Within HSE06, spinel cadmium indium sulfide is found to have a total magnetic moment per atom of 0.00 μ_B/atom. triclinic NaFeF$_{4}$ (sodium tetrafluoroferrate) (space group P$\bar{1}$, no. 2) was studied in PBE, where its ΔE$_{f}$ equals -2.37 eV atom⁻¹. Within HSE06, BaSrSnO4 (space group P4/nmm) is found to have a total magnetic moment per atom of 0.00 μ_B/atom. Within HSE06, rhombohedral CsBiTe$_{2}$ (space group R$\bar{3}$m, no. 166) is found to have a calculated minimum direct band gap of 1.85 eV. Within rev-vdW-DF2, rhombohedral NaErS$_{2}$ (space group R$\bar{3}$m, no. 166) is found to have a volume per atom of 21.9 A^3/atom. Experiment gives it a volume of 22.11 Å³/atom (293 K, diffraction). Within r²SCAN+rVV10, MoP3S2 (space group R-3m) is found to have a total magnetic moment per atom of 0.00 μ_B/atom. Within r²SCAN+rVV10, cubic ZrNBr (zirconium nitride bromide) (space group P2$_{1}$3, no. 198) is found to have a total magnetic moment per atom of 0.00 μ_B/atom. Within r²SCAN+U, rhombohedral KFeO$_{2}$ (potassium ferrite) (space group R32, no. 155) is found to have a ΔE$_{f}$ of -1.66 eV atom⁻¹. Experiment gives KFeO2 (Pbca) a formation enthalpy of -691 kJ/mol, or -1.79 eV/atom (298 K, thermochemical tables). ZnTe (space group Pm-3n) was studied in r²SCAN+rVV10, where its total magnetic moment per atom equals 0.00 μ_B/atom. Within r2SCAN, hexagonal PuNiGa (space group P$\bar{6}$2m, no. 189) is found to have a volume per atom of 17.6 A^3/atom. Within HSEsol, tetragonal ordered Na$_{0.25}$Li$_{0.75}$Cl (space group I$\bar{4}$2m, no. 121) is found to have a total magnetic moment per atom of 0.00 μ_B/atom. Within r²SCAN+rVV10, orthorhombic LiMnP (space group Imma, no. 74) is found to have a calculated E$_{g}$ of 0.99 eV.